Calculations on a (001) film of HfZrCuSi4 (about 7 Å thick (on the ordered crystal's own axes)) with HISS yield a work function of 4.3 eV.
With DFT-r2SCAN, we obtain for Au_{Pd} in PdGa5 (I4/mcm) (1 out of 4) a lattice constant a of 6.456 Å, a lattice constant c of 9.987 Å, a mean distance from the doped site to its 10 nearest neighbours of 2.726 Å and a change in volume per atom of 1.595 %.
Calculations on Sc2RuZn2(101) (I4/mmm) (9.4-Å-thick slab) with DFT-HSE06 (remark: doubtful: it includes the strain energy of another functional's geometry) yield a surface energy of 1.8 J/m2.
With DFT-PBEsol, we obtain for Ni substituting for Ge in WGe2 (I4/mmm) (25% Ni) a density of states within about 0.4 eV of the Fermi level of 0.849 states/eV per atom.
With r²SCAN+D3(BJ), we obtain for Cu2GeS2Se(010) (Imm2) (5.6-Å-thick slab) an electron affinity of 4.6 eV.
Calculations on Ru_{Y}^{×} in YRuGa5 (P4/mmm) (vs. pure elements, 28 atoms/cell) with DFT (LDA) yield a defect formation energy of 4.5 eV.
With DFT-HSE06, we obtain for AuIn2(311) (Fm-3m) (7.9-Å-thick slab) a work function of 4.2 eV.
With SevenNet-0 (machine-learned potential), we obtain for Sr substituting for Ba in BaZnIn4 (P21/m) (1 in 4) a substitution energy of 0.3 eV.
Calculations on LaAg8Zn4 (I4/mmm) with DFT-r2SCAN yield an energy of formation of -0.2 eV/atom.
With DFT-PBEsol, we obtain for V_{Sr}^{×} in BaSr2S3 (P-3m1) (24-atom supercell) (remark: doubtful: the moment doesn't fit the electron count, so bands are partly filled on this k-mesh) a computed widest gap near the Fermi level of 2.279 eV and a computed gap between filled and empty levels of 0.000 eV.
With PET-OMat-S (machine-learned potential), we obtain for SrNiSi2(11-20) (R3m) (3.9-Å-thick slab) a surface energy of 0.9 J/m2.
With PET-MAD-S 1.6 (machine-learned potential), we obtain for Sc5RuAu4 (P4/mmm) an elastic constant C44 of 52.36 GPa and a Poisson's ratio (Hill average) of 0.310.
With DFT-HSE06, we obtain for Hf6FeNi(100) (I4/mmm) (8.9-Å-thick slab) a work function of 3.8 eV.
With DFT-r2SCAN, we obtain for V_{Mo}^{×} (14-fold site) in Zr2Mo3Si4 (P2_1/c) (36-atom supercell) a mean outward shift of the defect site's first shell of neighbours of -0.027 Å and a largest shift of a host atom of 0.115 Å.
Calculations on SrMgLaIn(110) (P4mm) (8.4-Å-thick slab) with r²SCAN+SOC (remark: doubtful: it includes the strain energy of another functional's geometry) yield a surface energy of 0.7 J/m2.
With PET-OMat-S (machine-learned potential), we obtain for Zr_{Ti} (site 3 of 3) in HfNbTi3C5 (R3m) (1 out of 12) a substitution energy of 0.2 eV.
With PET-OMat-S (machine-learned potential), we obtain for a neutral Te vacancy (site 2 of 4) in MgZn3S2Te2 (P3m1) (48-atom cell, from the pure elements) a defect formation energy of 2.3 eV.
With HSE06+D3, we obtain for GaS (R-3m) a computed widest gap near the Fermi level of 2.579 eV and a computed gap between filled and empty levels of 2.579 eV. In experiments on GaS (3-layer polytype, R-3m), the band gap is 2.55 eV (film, room-temperature photoluminescence).
Calculations on Ti2Pt3Cu3 (R32) with DFT-r2SCAN yield a lattice constant a of 7.035 Å and a lattice constant c of 8.005 Å.
Calculations on Sr_{Sc} in ordered Sc0.2Al0.8N (I-4m2) (1 out of 5) with SevenNet-0+D3(BJ) (machine-learned potential) yield a substitution energy of 4.1 eV.
With MACE-MPA-0 (machine-learned potential), we obtain for a neutral Na vacancy (site 2 of 2) in Na2PbMnBr6 (R3) (30-atom cell, from the pure elements) a defect formation energy of 2.9 eV.
Calculations on Ta_{Mo} in A15 trimolybdenum silicide (1 out of 24) with r²SCAN+SOC yield a density of states within about 0.4 eV of the Fermi level of 0.455 states/eV per atom.
With DFT-HSE06, we obtain for Zr_{Sc} in ScPdIn5 (P4/mmm) (1 out of 4) a density of states within about 0.4 eV of the Fermi level of 0.337 states/eV per atom.
Calculations on BaPdP(11-20) (P-6m2) (6.2-Å-thick slab) with DFT-r2SCAN yield a mean distance to the nearest neighbour of 2.647 Å, a distance between the film's outermost nuclei of 4.470 Å and a shortest distance between two atoms of 2.317 Å.
Calculations on Ti2Sn(001) (Cmcm) (6.6-Å-thick slab) with DFT-HSE06 yield a computed band gap of 0.0 eV.
With DFT-HSE06, we obtain for O_{i}^{×} in Co2Pt2Ni3 (C2/m) (28-atom supercell) a net spin moment of the cell of 31.19 μB and a largest spin moment on one atom of 2.319 μB.
Calculations on the (10-10) surface plane of LiCl (lithium chloride) (P6_3/mmc) (12.3-Å-thick slab) with DFT-r2SCAN yield an electron affinity of 1.4 eV.
With DFT-PBEsol, we obtain for WFe2Al (P4/mmm) (remark: without LO-TO splitting) a top optical phonon of 368 cm-1.
With DFT-r2SCAN, we obtain for a (001) film of Ir2O2F3 (slab thickness of about 11 Å, indexed in the ordered cell, F atoms nearest the surface replaced with Cl) a net moment of 0.1 μB/atom.
With DFT (LDA), we obtain for Ta2PtPd4(100) (C2/m) (13.3-Å-thick slab) (remark: doubtful: it includes the strain energy of another functional's geometry) a surface energy of 2.7 J/m2.
Calculations on a (001) film of LaRuIn4 (slab thickness of about 15 Å, indexed in the ordered cell, In atoms nearest the surface replaced with Al) with DFT-PBEsol yield a work function of 3.3 eV.
With DFT (LDA), we obtain for Ag2SiSe3 (Cmc2_1) (remark: doubtful: it includes the strain energy of another functional's geometry) an energy of formation of -0.2 eV/atom.